When PtCuAl₄ (Cmmm) is calculated with PET-MAD-S 1.6 (machine-learned potential), the wavenumber of the lowest-lying optical phonon at the Brillouin zone centre (negative if imaginary) is -103.1 cm^-1.

When W6PtAl (Pm-3) is calculated with PBEsol, the formation energy per atom is -0.07 eV/atom.

We ran LDA on zinc indium sulfide (Fd3̄m) (-0.8% [111] uniaxial strain) and found that its strain-induced change in total energy is 0.508 meV atom⁻¹ and its uniaxial stress (+ tensile, − compressive) is -0.916 GPa.

When Au2AsPO8 (C2) is calculated with PBE, the atomic volume is 15.9 Å^3/atom.

When ordered Sn₀.₂₅Ge₀.₂₅Si₀.₅O₂ (Pmmm) is calculated with PBE, the atomic volume is 9.7 Å^3/atom.

We ran PBE on delafossite-type copper tantalum nitride (-1% [11̄00] uniaxial strain) and found that its theoretical lowest direct bandgap is 0.797 eV.

We ran PET-OMat-S (machine-learned potential) on MnFeNi₆ (P4/mmm) (-2.4% biaxial strain parallel to (001)) and found that its strain-induced change in total energy is 10.18 meV atom⁻¹ and its mean biaxial stress (tension positive) is -6.473 GPa.

We ran HSE06 on Ba3Pb3V4S16 (C2/m) and found that its theoretical VBM–CBM gap is 1.68 eV.

We ran r2SCAN on molybdenum and found that its atomic volume is 15.7 Å^3/atom. In experiments on it, the volume is 15.59 Å³/atom (diffraction).

When TiWO₅ (Pm) (under an applied pressure of 5 GPa) is calculated with PBE (remark: doubtful), the conduction-band effective mass is 0.68 m₀.

We ran WC on HfFe₆Ga₆ (Immm) (+3% biaxial strain parallel to (001)) and found that its net spin moment is 0.83 μ_B/atom.

When Ga2AlPAs2 (I-4m2) (+3% biaxial strain in the (001) plane, other dimensions held) is calculated with LDA, the theoretical VBM–CBM gap is 0.36 eV.

We ran PBEsol on CdCu₃O₄ (Pm) (under an applied pressure of 10 GPa) and found that its a is 5.070 Å, its unit-cell edge length b is 3.325 Å, its unit-cell edge length c is 5.280 Å, its mass per unit volume is 6.942 g/cm^3, its average nearest-neighbor distance ⟨d_NN⟩ is 1.903 Å and its shortest O–X distance (X in the first shell) is 1.831 Å.

When PbSi6C7 (R3m) (-1.5% biaxial strain in the (0001) plane, other dimensions held) is calculated with RPBE, the D(E) averaged from about 0.4 eV below to about 0.4 eV above E_F is 0.038 states/eV per atom.

When ZrGeSi₂O₈ (P3) (under an applied pressure of 8 GPa) is calculated with r2SCAN, the a is 4.854 Å, the unit-cell edge length c is 9.202 Å, the mass per unit volume is 3.078 g/cm^3, the average nearest-neighbor distance ⟨d_NN⟩ is 1.636 Å, the shortest Zr–X distance (X in the first shell) is 1.930 Å and the distance from zirconium to the furthest atom in its first coordination sphere is 1.938 Å.

When Er₂Fe₁₇C₂ (C2/m) is calculated with PBE, the a is 9.627 Å, the unit-cell edge length b is 8.501 Å, the unit-cell edge length c is 6.470 Å and the lattice angle β of the conventional cell is 98.80 deg.

When manganese(II) chloride (P3̄m1) is calculated with rVV10 (remark: not the ground state), the Voigt–Reuss–Hill shear modulus is 12.29 GPa, the Young's modulus (Voigt–Reuss–Hill average) is 31.85 GPa, the elastic modulus C11 is 65.70 GPa, the elastic modulus C12 is 24.18 GPa, the elastic modulus C13 is 12.46 GPa and the elastic modulus C33 is 28.85 GPa.

We ran LDA on CaGa₂P₂ (P6₃/mmc) and found that its wavenumber of the lowest-lying optical phonon at the Brillouin zone centre (negative if imaginary) is 55.54 cm^-1.

We ran PBE on ordered Mg₀.₇₅Zn₀.₂₅O (Pm3̄m) (+2.4% shear deformation between [001] and [110]) (remark: without LO-TO splitting) and found that its highest Γ-point phonon frequency is 506 cm^-1.

When Na₄BaS₂Br₂ (P4/mmm) is calculated with PW91, the directionally averaged hole effective mass (harmonic mean) is 1.489 m₀.

We ran PET-OMat-S (machine-learned potential) on BaMg₁₄Ga (Amm2) (+0.5% biaxial strain parallel to (010)) and found that its atomic volume is 24.9 Å^3/atom.

When alpha-SnO (P4/nmm) is calculated with r²SCAN+rVV10 (remark: doubtful: so small a gap may close between the k-points), the theoretical VBM–CBM gap is 0.05 eV. Experimentally, SnO (P4/nmm) has a band gap of 0.7 eV.

We ran PET-OMat-S (machine-learned potential) on Mg₅ZnO₆ (P2/m) and found that its atomic volume is 9.7 Å^3/atom.

When SnGeCO (P3m1) is calculated with r2SCAN (remark: doubtful), the D(E) averaged from about 0.2 eV below to about 0.2 eV above E_F is 0.055 states/eV per atom.